Simulation summary

HSE06 run on SrZrO3 in C2/c, (001) slab, 11.1 Å thick film finished: computed lowest direct band-gap energy E_dir = 4.761 eV
HSE06 run on TiRuO3 in P2_1/m, (010) slab, 11.0 Å thick film finished: computed lowest direct band-gap energy E_dir = 1.899 eV
HSE06 run on chalcopyrite LiAlTe2, (110) slab, 20.2 Å thick film finished: computed lowest direct band-gap energy E_dir = 3.040 eV
HSE06 run on TlPtAsO6 in P312 finished: computed lowest direct band-gap energy E_dir = 2.115 eV
r2SCAN run on MgSn2As2 in R-3m, (11-20) surface, 4.0 Å film (remark: doubtful: the gap is so narrow that the bands may be crossed or inverted) finished: computed lowest direct band-gap energy E_dir = 0.175 eV
PBEsol run on CsBH4 in F-43m, (110) slab, 12.8 Å thick film finished: computed lowest direct band-gap energy E_dir = 5.131 eV
HSE06 run on KPF6 in R-3, (11-20) slab, 7.3 Å thick film finished: computed lowest direct band-gap energy E_dir = 9.625 eV
rev-vdW-DF2 run on Pt3SeS5 in Cm, two-dimensional crystal, layer count 2 finished: computed lowest direct band-gap energy E_dir = 1.090 eV
HISS run on BaSr3S4 in P4/mmm finished: computed lowest direct band-gap energy E_dir = 3.693 eV, directionally averaged hole effective mass (harmonic mean) = 0.556 mₑ
HSE06 run on Ba3MoO6 in C2/m finished: computed lowest direct band-gap energy E_dir = 3.783 eV
r2SCAN+D4 run on Cs2CeCl6 in Fm-3m, (111) slab, 6.1 Å thick film finished: computed lowest direct band-gap energy E_dir = 2.083 eV
HISS+SOC run on InGa4AlSb6 in Cm, (010) slab, 19.6 Å thick film finished: computed lowest direct band-gap energy E_dir = 1.346 eV
LDA run on perovskite LuGaO3 in Pnma, (100) surface, 11.0 Å film finished: computed lowest direct band-gap energy E_dir = 2.515 eV
PBEsol run on Ba4CaTe5 in R-3m, (11-20) slab, 9.6 Å thick film finished: computed lowest direct band-gap energy E_dir = 1.644 eV
WC run on KHgSe in C2/m, (001) slab, 21.7 Å thick film finished: computed lowest direct band-gap energy E_dir = 0.869 eV
HSE06 run on CsRbPdS2 in Imm2, (010) slab, 11.0 Å thick film finished: computed lowest direct band-gap energy E_dir = 1.845 eV
HSE06 run on wolframite-type GaNbO4, (001) slab, 12.4 Å thick film finished: computed lowest direct band-gap energy E_dir = 4.297 eV
HSE06 run on BaCuBSe3 in C2/m, (001) slab, 14.1 Å thick film finished: computed lowest direct band-gap energy E_dir = 1.831 eV
HSE06 run on BaTaRhO6 in P312, (11-20) slab, 5.3 Å thick film finished: computed lowest direct band-gap energy E_dir = 2.171 eV, largest local magnetic moment (spin contribution) = 0.000 μ_B
HSE06 run on RbLi2InCl6 in R-3, (11-20) slab, 12.7 Å thick film finished: computed lowest direct band-gap energy E_dir = 4.780 eV
HSE06@PBE run on SiO2 in R32 finished: computed lowest direct band-gap energy E_dir = 7.522 eV [lab value: SiO2 (P42/mnm): optical gap 8.75 eV (single crystal, 290 K, optical absorption threshold)]
HSE06 run on Ba2PbF6 in Immm, (001) surface, 19.2 Å film finished: computed lowest direct band-gap energy E_dir = 6.298 eV
HSE12 run on Sr2SbBr in R-3m, (11-20) slab, 4.7 Å thick film finished: computed lowest direct band-gap energy E_dir = 1.936 eV
HSE06 run on Cs2OsO2Cl4 in I4/mmm, (100) surface, 3.6 Å film finished: computed lowest direct band-gap energy E_dir = 3.521 eV